| Formula | Symmetry | System | Theory | Result | measured |
|---|---|---|---|---|---|
| Zr2Ti2NbN5 | C2/m | (100) surface, 4.5 Å film | DFT (r2SCAN) | work function 3.6 eV | - |
| (11-20)-oriented ordered Sc0.5In0.5N surface | R-3m | 9.9 Å thick | PET-OMat-S (machine-learned potential) | surface energy 1.9 J/m² | - |
| paradamite (HZn2AsO5) | - | - | DFT-LDA | formation energy -1.6 eV per atom | HZn2AsO5 (Pnnm): formation enthalpy = -1402 kJ/mol (powder, 298.15 K, acid-solution calorimetry in 5 N HCl) |
| (110)-oriented Au4Cr surface | I4/m | 13.8 Å thick | DFT (PBEsol) | work function 5.0 eV | - |
| Al2LaCeSi2 | Imm2 | - | DFT (PBEsol) | net magnetic moment 0.2 μB per atom | - |
| (010)-oriented ordered GeS0.2Te0.8 surface | Cm | 8.1 Å thick | hybrid DFT (HSE06) | electron affinity 3.9 eV | - |
| Sr3AsBr3 | Pm-3m | neutral Br interstitial, 28-atom cell, from the pure elements | PET-OMat-S+D3(BJ) (machine-learned potential) | formation energy -1.9 eV | - |
| AgLi3 | P63/mmc | Cu_Li, 1 out of 18 | DFT (r2SCAN) | density of states within about 0.4 eV of the Fermi level 0.310 states/eV per atom | - |
| (10-10)-oriented MoTaN2 surface | P-3m1 | 5.0 Å thick | DFT (PBEsol) | mean distance to the nearest neighbour 2.107 Å; distance between the film's outermost nuclei 3.749 Å; shortest distance between two atoms 2.096 Å | - |
| beta-tin Si | I41/amd | - | vdW-DF-cx | density of states within about 0.4 eV of the Fermi level 0.392 states/eV per atom | - |
| B1 ZnO | - | - | PW91 | calculated smallest direct gap 2.367 eV | ZnO (P63mc): band gap = 3.4 eV (298 K) |
| YAl2Si2 | P-3m1 | (11-20) surface, 10.4 Å film | SevenNet-0 (machine-learned potential) | surface energy 0.9 J/m² | - |
| MgGeN2 | P3m1 | - | DFT (PBE) | shear modulus (Hill average) 69.42 GPa; Young's modulus (Hill average) 176.6 GPa; elastic constant C11 235.5 GPa; elastic constant C12 90.42 GPa; elastic constant C13 61.10 GPa; elastic constant C33 265.5 GPa | - |
| Hf3Zr3CN5 | P31m | - | PET-MAD-S 1.6 (machine-learned potential) | shear modulus (Hill average) 163.4 GPa; Young's modulus (Hill average) 399.4 GPa; highest zone-centre vibration of the computed cell 676.3 cm⁻¹; energy of mixing from HfZrN2 and HfZrC2 in the P-6m2 structure -19.40 meV/atom; Poisson's ratio (Hill average) 0.222; longitudinal speed of sound in a polycrystal 6.653 km/s | - |
| RuCuAl4 | I422 | (100) surface, 5.9 Å film | DFT (r2SCAN) | mean distance to the nearest neighbour 2.490 Å; distance between the film's outermost nuclei 4.667 Å; shortest distance between two atoms 2.467 Å | - |
| PtMnSb | P42/mmc | - | DFT (PBEsol) | lattice constant a 4.263 Å; lattice constant c 6.550 Å | - |